DFT results

formula & symmetry & system & expt. & method & remark & result \\
\hline
NaCuSe & Cmcm & pressurized to 8 GPa & - & r2SCAN+D3(BJ)-ATM & - & calculated band-gap energy 1.5 eV \\
HfTi$_{3}$Mo$_{2}$Pt$_{2}$ & I4mm & - & - & hybrid DFT (HSE06) & - & V/N 16 Å^3/atom \\
PdAu$_{2}$In & P4/mmm & - & - & DFT (r2SCAN) & without LO-TO splitting & highest optical phonon frequency at Γ 157 cm⁻¹ \\
NaRhF6 & R-3 & -2.4% biaxial strain parallel to (0001) & - & PBEsol+SOC & - & magnetic moment per atom 0.2 μ_B/atom \\
FeIr$_{3}$ & P4/mmm & biaxial ε$_{∥}$ = +2.25%, (001) plane & - & DFT-PBEsol & - & V/N 14 Å^3/atom \\
Ca$_{2}$AlTaO$_{6}$ & Fm-3m & - & - & DFT (r2SCAN) & - & electron effective mass m* 0.79 mₑ \\
TaZr$_{3}$CN$_{3}$ & P4mm & - & - & DFT (r2SCAN) & - & V/N 12 Å^3/atom \\
TiPdGe & P-62m & - & - & r2SCAN-L & - & density of electronic states g(E) within roughly 0.2 eV on either side of the Fermi level 0.485 states/eV per atom \\
Rh5Cd & P4/mmm & +2.4% uniaxial strain along [110] & - & DFT-PBEsol & - & density of electronic states g(E) within roughly 0.2 eV on either side of the Fermi level 1.321 states/eV per atom; E$_{strain}$ 6.698 meV per atom; uniaxial stress σ (positive in tension) 6.082 GPa \\
MgCdHg$_{2}$Se$_{4}$ & I-42m & -0.8% [100] uniaxial strain & - & evGW0@r2SCAN & - & calculated lowest direct bandgap 0.976 eV \\
SrO & P6$_{3}$/mmc & initial space group P63/mmc & SrO (Fm-3m): volume = 14.99 Å³/atom (diffraction) & DFT-PBEsol & - & V/N 20 Å^3/atom \\
Mg$_{2}$Zn$_{3}$CdS$_{2}$Se$_{4}$ & P1 & (100) biaxial strain, ε$_{∥}$ = -4.5%, ε$_{⊥}$ = 0 & - & PET-OMat-S (machine-learned potential) & - & softest optical mode frequency at q = 0 (negative if unstable) 40.82 cm⁻¹ \\
ZnHg$_{4}$Se$_{2}$Te$_{3}$ & I-4m2 & - & - & DFT-PBEsol & - & C$_{44}$ 21.04 GPa; isotropic Poisson ratio (VRH) 0.355; isotropic aggregate V$_{P}$ 2.972 km s⁻¹; speed of sound (shear waves, polycrystal) 1.410 km s⁻¹; θ$_{D}$ from the mean sound velocity 150.5 K \\
CdCrSn & P4/nmm & - & - & TASK & - & magnetic moment per atom 0.0 μ_B/atom \\
Pb$_{3}$ZnS$_{3}$Se & P3m1 & - & - & M06-SX & - & calculated lowest direct bandgap 2.193 eV \\
TiIrHgAl & F-43m & - & - & DFT (r2SCAN) & - & V/N 16 Å^3/atom \\